Within r²SCAN, CaGa2O4 [Pna21] is found to have a theoretical direct gap Eg^dir of 3.77 eV.

sanbornite (BaSi₂O₅) was studied in r²SCAN+D3, where its high-frequency dielectric constant ε∞ equals 2.65.

Within r²SCANh, Y₅Sn₃ [P6₃/mcm] is found to have a magnetic moment of 0.00 μB/atom.

Within HSE06, LuCoC₂ [Amm2] is found to have a magnetic moment of 0.00 μB/atom.

LaCu₂ [P6/mmm] was studied in PBE0, where its E_f equals -0.21 eV atom⁻¹.

Within revTPSS, Ti5Si3 [P63/mcm] is found to have an aggregate shear modulus of 104 GPa, a polycrystalline elastic modulus E of 253 GPa, an isotropic Poisson's ratio of 0.221, an elastic tensor component C11 of 306 GPa, an elastic tensor component C12 of 119 GPa and an elastic tensor component C13 of 55.9 GPa. Experimentally, it has a shear modulus of 96 GPa (single crystal, Hill average of elastic constants measured by resonance), a Young's modulus of 235 GPa (polycrystal, nanoindentation at 50 mN), a Poisson's ratio of 0.22 (hexagonal D88 (Mn5Si3 type), single crystal, derived from measured single-crystal elastic constants), a C11 of 285 GPa (hexagonal Ti5Si3, 298 K), a C12 of 106 GPa (single crystal, rectangular parallelepiped resonance) and a C13 of 53.4 GPa (single crystal, rectangular parallelepiped resonance).

Within r²SCAN+rVV10, ZrSeS [P3m1] is found to have an E_f of -1.68 eV atom⁻¹.

brucite (Mg(OH)₂) was studied in PBE0, where its E_f equals -1.80 eV atom⁻¹. When it is measured, the formation enthalpy is -217.3 kcal/mol (brucite).

Within vdW-DF3-opt2, kyawthuite (BiSbO₄) is found to have an E_f of -1.50 eV atom⁻¹.

FeGa3 [P42/mnm] was studied in r²SCAN0, where its E_f equals 0.18 eV atom⁻¹. Experiment gives it a formation enthalpy of -99.2 kJ/mol (powder, 298 K, direct synthesis calorimetry).

orthorhombic CsPbBr₃ was studied in r²SCAN0, where its bulk modulus B0 equals 19 GPa. In the lab, it shows a bulk modulus of 15 GPa (orange 3D perovskite, single crystal, high-pressure single-crystal XRD).

Within rVV10, tolbachite (CuCl₂) is found to have a spin magnetic moment μS on the copper atom of 0.47 μB. In the lab, it shows an ordered moment of 0.5 μB (monoclinic layered, for Cu, 2 K, neutron powder diffraction).